{"compound": "LuSbTe", "space_group": "P4/nmm, tetragonal", "method": "r2SCAN+rVV10", "rigidity modulus [GPa]": 37, "Young's modulus [GPa]": 95}
{"compound": "intermetallic CeNi2Bi2", "space_group": "C2/m, monoclinic", "method": "GGA-PBE", "density ρ [g cm⁻³]": 10.13, "formation energy with respect to competing phases [meV atom⁻¹]": 123, "E_coh [eV per atom]": 4.10, "density of states at the Fermi energy [per eV per atom]": 1.28}
{"compound": "gray As", "space_group": "R-3m", "method": "r2SCAN+rVV10", "net spin moment [Bohr magnetons per atom]": 0.00}
{"compound": "Cs3Ru2I9 (cesium ruthenium iodide)", "space_group": "R3m, rhombohedral", "method": "r2SCAN+rVV10", "maximum atomic magnetic moment μ_max [μB]": 0.77, "μ_0M_s [T]": 0.00}
{"compound": "Cs5MnS4", "space_group": "I-4", "method": "GGA-PBE", "maximum atomic magnetic moment μ_max [μB]": 3.28, "μ_0M_s [T]": 0.12, "energy change from FM to the most stable non-FM ordering [meV per magnetic atom]": 0.0}
{"compound": "ThCr2Si2-type Ni2KSe2", "method": "GGA-PBE", "ΔEf [eV per atom]": -0.52}
{"compound": "V12S7 (vanadium sulfide)", "space_group": "P-6, hexagonal", "method": "GGA-PBE", "rigidity modulus [GPa]": 92.8, "Young's modulus [GPa]": 239}
{"compound": "ZnMnF4 (zinc manganese fluoride)", "space_group": "P21/c, monoclinic", "method": "a test of r2SCAN+U's magnetic order (no splitting calculated)", "HSE06-calculated average altermagnetic (AM) splitting of opposite-spin bands [eV]": 0.000}
{"compound": "CdMn4O5 (cadmium manganese oxide)", "space_group": "R-3m, rhombohedral", "system": "start: r²SCAN", "method": "G0W0 from r2SCAN", "r2SCAN+G0W0 band gap [eV]": 1.49, "minimum direct quasiparticle gap within a single spin channel (G_0W_0, r²SCAN starting point) [eV]": 1.49, "exchange splitting of the conduction band minimum from G0W0 on top of r2SCAN [eV]": 0.00, "energy separation between the spin-up and spin-down valence band maxima in single-shot GW starting from r2SCAN [eV]": 0.00}
{"compound": "ScLiGe2O6", "space_group": "R3, rhombohedral", "method": "r2SCAN meta-GGA", "volume per atom [Å3/atom]": 10.0}
{"compound": "MnWO4", "space_group": "P2/c", "method": "r2SCAN+U", "density ρ [g cm⁻³]": 7.23, "formation energy with respect to competing phases [meV atom⁻¹]": -96, "experiment": "density = 7.261 g/cm³ (monoclinic, X-ray)"}
{"compound": "Ca3PbSe4 (calcium lead selenide)", "space_group": "Pm-3m, cubic", "method": "r2SCAN+rVV10", "ΔEf [eV per atom]": -1.91}
{"compound": "Ni5O8 (nickel oxide)", "space_group": "R-3m, rhombohedral", "method": "r2SCAN+U", "ΔEf [eV per atom]": -0.75}
{"compound": "CuZn2GaTe4 (copper zinc gallium telluride)", "space_group": "Pmn21, orthorhombic", "method": "r2SCAN meta-GGA", "net spin moment [Bohr magnetons per atom]": 0.00}
{"compound": "intermetallic TiVBe4", "space_group": "P-3m1, trigonal", "method": "r2SCAN meta-GGA", "volume per atom [Å3/atom]": 10.4}
{"compound": "LiNi2O4 (lithium nickel oxide)", "space_group": "Fd-3m, cubic", "system": "double counting: following, kelvin: 600", "method": "PBEsol+DMFT at 600 K", "magnetic-ion character at the poorer band edge in DMFT, set to 0 if gapless or if a wide band determines the gap [%]": 0.0}
{"compound": "Y2Cu2BeSi3 (yttrium copper beryllium silicide)", "space_group": "Amm2, orthorhombic", "method": "r2SCAN meta-GGA", "ΔEf [eV per atom]": -0.66}
{"compound": "Ga2SeS", "space_group": "P63mc", "method": "r2SCAN meta-GGA", "ion-clamped dielectric constant (r²SCAN)": 6.33, "experiment": "Ga2SeS (alloy, P63/mmc): electronic permittivity = 6.21 (single-oscillator fit of optical refractive index)"}
{"compound": "intermetallic CeNiSn", "space_group": "F-43m, cubic", "method": "GGA-PBE", "ΔEf [eV per atom]": -0.63}
{"compound": "Cr2ClF5", "space_group": "I41md", "method": "r2SCAN+U", "maximum altermagnetic spin splitting [eV]": 0.27, "average altermagnetic spin splitting [eV]": 0.050, "energy of the lowest non-altermagnetic order relative to the lowest altermagnetic order [meV per magnetic atom]": 5.6}
{"compound": "Sr2MnReO6", "space_group": "C2/m", "method": "r2SCAN meta-GGA", "maximum atomic magnetic moment μ_max [μB]": 3.64, "μ_0M_s [T]": 0.00, "absolute spin polarisation at the Fermi level [%]": 0.0, "energy change from FM to the most stable non-FM ordering [meV per magnetic atom]": -15, "experiment": "Sr2MnReO6 (double perovskite, P21/c): saturation moment per atom = 0.28 μB (4.2 K, at 5 T)"}
{"compound": "intermetallic CaHgBi", "space_group": "P63mc, hexagonal", "method": "r2SCAN meta-GGA", "ΔEf [eV per atom]": -0.54}
{"compound": "CdI2-type MnI2", "method": "HSE06+D3", "maximum atomic magnetic moment μ_max [μB]": 4.59, "μ_0M_s [T]": 0.00, "experiment": "ordered moment = 4.6 μB (hexagonal, for Mn, neutron diffraction)"}
{"compound": "Ni6Si2B", "space_group": "P-62m, hexagonal", "method": "r2SCAN meta-GGA", "volume per atom [Å3/atom]": 10.0, "experiment": "volume = 10.38 Å³/atom (diffraction)"}
{"compound": "Na2TiN2 (sodium titanium nitride)", "space_group": "P4/nmm, tetragonal", "method": "HSE06 hybrid DFT", "net spin moment [Bohr magnetons per atom]": 0.00}
{"compound": "LiMn3CrTe5 (lithium manganese chromium telluride)", "space_group": "C2/m, monoclinic", "method": "r2SCAN meta-GGA", "net spin moment [Bohr magnetons per atom]": 0.80}
{"compound": "Ba2VO(PO4)2·H2O", "space_group": "Cm, monoclinic", "method": "r2SCAN+U", "volume per atom [Å3/atom]": 12.9}
{"compound": "Cr3Sb4O6F6", "space_group": "I23", "method": "GGA-PBE", "density ρ [g cm⁻³]": 4.91, "formation energy with respect to competing phases [meV atom⁻¹]": 191, "E_coh [eV per atom]": 4.32, "density of states at the Fermi energy [per eV per atom]": 0.24}
{"compound": "KAgTa2O6 (potassium silver tantalum oxide)", "space_group": "R32, rhombohedral", "method": "r2SCAN meta-GGA", "volume per atom [Å3/atom]": 12.5}
{"compound": "Cs2Pt3S4 (cesium platinum sulfide)", "space_group": "Fmmm, orthorhombic", "method": "r2SCAN+rVV10", "K0 [GPa]": 32}
{"compound": "HgPb2O2Br2", "space_group": "C2/m, monoclinic", "method": "r2SCAN+rVV10", "net spin moment [Bohr magnetons per atom]": 0.00}
{"compound": "LaBC8", "space_group": "C2/m, monoclinic", "method": "GGA-PBE", "density ρ [g cm⁻³]": 3.45, "formation energy with respect to competing phases [meV atom⁻¹]": 33, "E_coh [eV per atom]": 7.44, "density of states at the Fermi energy [per eV per atom]": 0.22}